compound & symmetry & case & method & remark & result & experiment \\
\hline
BaTi$_2$As$_2$O & P4/mmm & - & DFT (PBEsol) & - & density of states within about 0.4 eV of the Fermi energy 0.587 states/eV per atom & - \\
BaCu & R-3m & - & DFT (PBEsol) & - & ρ$_{ab}$ (phonon-limited, 300 K) 23.23 uOhm cm; c-axis electron-phonon resistivity at 300 K 32.01 uOhm cm; electron-phonon mass enhancement parameter λ 0.201; electron mean free path (EMFP) at 300 K 12.40 nm & - \\
thortveitite (scandium disilicate) & C2/m & - & r2SCAN+D3(BJ)-ATM & - & minimum optical phonon frequency ω$_{min}$ at the Γ point (imaginary modes negative) 138.9 1/cm; average high-frequency dielectric constant 3.335; zero-frequency electronic refractive index (directional average) 1.826 & refractive index 1.756 (thortveitite, single crystal, at 589 nm, least principal value) \\
Zn2Si & R-3m & - & DFT (PBEsol) & - & formation energy from the elements 0.21 eV atom⁻¹ & - \\
LaRuIn5 & P4/mmm & - & HSE06 hybrid DFT & - & elastic modulus C$_{33}$ 128.0 GPa; elastic modulus C$_{44}$ 48.49 GPa; polycrystalline Poisson's ratio ν (Hill average) 0.245; aggregate compressional wave velocity V$_P$ 4.131 km s⁻¹; aggregate shear-wave velocity V$_S$ 2.401 km s⁻¹; elastic Debye temperature θ$_D$ 274.6 K & - \\
RbKLiBi & P2$_1$/m & - & MACE-MPA-0 (machine-learned potential) & - & bulk modulus B$_0$ 13 GPa & - \\
NaAlS$_2$ & R$\bar{3}$m & - & AM05 & doubtful: the cell is unstable against strain in DFT & elastic modulus C$_{11}$ 98.40 GPa; elastic modulus C$_{12}$ 27.51 GPa; elastic modulus C$_{13}$ 15.31 GPa; elastic modulus C$_{33}$ 174.0 GPa; elastic modulus C$_{44}$ -22.97 GPa & - \\
HgNi & Pm$\bar{3}$m & (001)-plane biaxial strain: -1.5% & PET-MAD-S 1.6 (machine-learned potential) & - & minimum optical phonon frequency ω$_{min}$ at the Γ point (imaginary modes negative) 172.2 1/cm & - \\
BSeF & Amm2 & - & HSE06+D3 & - & V/N 20.9 Å³/atom & - \\
Mg$_2$HfZrN$_4$ & P2/m & (010)-plane biaxial strain: +3.6% & MS1 & - & E$_{strain}$ 36.75 meV atom⁻¹; half-trace of the in-plane stress tensor (compression negative) 14.16 GPa & - \\
Hf$_2$SiAsTe$_2$ & P$\bar{4}$m2 & - & vdW-DF2 & - & V/N 26.1 Å³/atom & - \\
delafossite AgAlO2 & R-3m & -1.5% biaxial strain in the (10-10) plane & DFT (PBEsol) & - & V/N 10.7 Å³/atom & unstrained AgAlO2 (P63/mmc): volume 11.09 Å³/atom (diffraction) \\
Ag$_2$CdVS$_2$Te$_2$ & Fmm2 & - & HSE06 hybrid DFT & - & minimum optical phonon frequency ω$_{min}$ at the Γ point (imaginary modes negative) 35.81 1/cm & - \\
2H-WSe2 & P63/mmc & - & HSEsol & - & theoretical band gap 1.43 eV & band gap 1.25 eV (an indirect gap, at an unstated temperature) \\
tetracobalt nitride & Pm$\bar{3}$m & - & PBEsol+DMFT & - & maximum long-time d-shell magnetic moment in the paramagnetic phase 1.726 μB; largest instantaneous d-shell magnetic moment 1.915 μB & - \\
Ba$_2$SrPbTe$_2$S$_2$ & P2/m & - & DFT (PBEsol) & - & Hill-averaged shear modulus G$_H$ 22.62 GPa; Hill-averaged Young's modulus 57.37 GPa; maximum zone-centre vibrational frequency of the computational cell 176.2 1/cm; polycrystalline Poisson's ratio ν (Hill average) 0.268; aggregate compressional wave velocity V$_P$ 3.622 km s⁻¹; aggregate shear-wave velocity V$_S$ 2.038 km s⁻¹ & - \\